Calculated properties

CoB (Pnma, No. 62) (under 5 GPa pressure) was studied in r²SCAN, where its m.p. equals 1924 K. As measured, CoB (Pnma) at ambient pressure has a melting point of 1733 K.
Within r²SCAN, tetragonal TlInTe2 (I4/mcm) is found to have a m.p. of 898.5 K. Measurements on it find a melting point of 1045 K.
rock-salt RbCl was studied in r²SCAN, where its m.p. equals 911.0 K. In the lab, it shows a melting point of 724 °C.
Within r²SCAN, chalcopyrite GaAgTe2 is found to have a m.p. of 943.0 K. As measured, it has a melting point of 717 °C, or 990 K.